First-principles data

At the PBEsol level, monoclinic ordered Mg0.25Zn0.75Se0.5Te0.5 (Pm) shows a formation energy of -0.64 eV/atom.

According to LAK, monoclinic ZrTi2SSe5 (Cm) (remark: doubtful: it includes the strain energy of another functional's geometry) has a formation energy of -1.33 eV/atom.

At the HSE06 level, orthorhombic TaSi (Cmcm) shows a formation energy of -0.48 eV/atom.

At the HSE06 level, orthorhombic ordered MgS0.25Te0.75 (Amm2) shows a formation energy of -1.13 eV/atom.

According to AM05, orthorhombic Ti4Mo3Pt (Pmmm) has a formation energy of -0.35 eV/atom.

According to SevenNet-l3i5 (machine-learned potential), trigonal LaInCN2O2 (P3m1) has a formation energy of -1.37 eV/atom.

At the HSE06 level, tetragonal La3Zn (P4/mmm) (remark: doubtful: it includes the strain energy of another functional's geometry) shows a formation energy of -0.16 eV/atom.

According to r2SCAN, triclinic RbCdIrBr5Cl (P1) has a formation energy of -1.12 eV/atom.

At the LDA level, tetragonal TiTaC2 (P4mm) (remark: doubtful: it includes the strain energy of another functional's geometry) shows a formation energy of -0.85 eV/atom.

At the MACE-MPA-0+D3(BJ) (machine-learned potential) level, YAlO3 (Pnma) shows a formation energy of -3.58 eV/atom. When YAlO3 (Pnma) is measured, the formation enthalpy is -1813.4 kJ/mol (perovskite, 298 K).

At the PBEsol level, rhombohedral ordered PbS0.2Se0.2Te0.6 (R3m) shows a formation energy of -0.43 eV/atom.

At the r²SCAN+rVV10 level, SnMoS4 (Cm) shows a formation energy of -0.48 eV/atom.

According to TPSS, Li2SnSSe2 (Imm2) (remark: doubtful: it includes the strain energy of another functional's geometry) has a formation energy of -0.89 eV/atom.

At the PBEsol level, cubic CrFe4Pd (F-43m) (remark: doubtful) shows a formation energy of 0.05 eV/atom.

According to r2SCAN, orthorhombic ordered Mg0.2Cd0.4Zn0.4S (Imm2) has a formation energy of -1.05 eV/atom.

At the PET-OMAD-S (machine-learned potential) level, tetragonal ScTiZn (P4/nmm) shows a formation energy of -0.19 eV/atom.

According to PBEsol+D3(BJ)-ATM, orthorhombic GaAlBN3 (Imm2) has a formation energy of -0.90 eV/atom.

At the r2SCAN level, tetragonal Sc3Mn2Pd (P4/mmm) shows a formation energy of -0.36 eV/atom.

According to SCAN, Ti3Mo2Si3C8 (P3m1) (remark: doubtful: it includes the strain energy of another functional's geometry) has a formation energy of 0.01 eV/atom.

According to MS1, Ag3AuSe2 (R-3m) has a formation energy of 0.02 eV/atom. Measurements on Ag3AuSe2 (I4132) find a formation enthalpy of -77.17 kJ/mol (powder, 298.15 K, EMF of solid-state galvanic cells).

At the PET-MAD-S 1.6 (machine-learned potential) level, tetragonal CaTiN2 (P4/nmm) shows a formation energy of -1.67 eV/atom.

At the BEEF-vdW level, rhombohedral ordered In0.2Ga0.8As0.2Sb0.8 (R3m) shows a formation energy of -0.16 eV/atom.

At the LAK level, tetragonal Hf3Rh2Cu (P4/mmm) (remark: doubtful: it includes the strain energy of another functional's geometry) shows a formation energy of -0.61 eV/atom.

At the LDA level, Y2IrSi2 (P4/mbm) shows a formation energy of -1.04 eV/atom.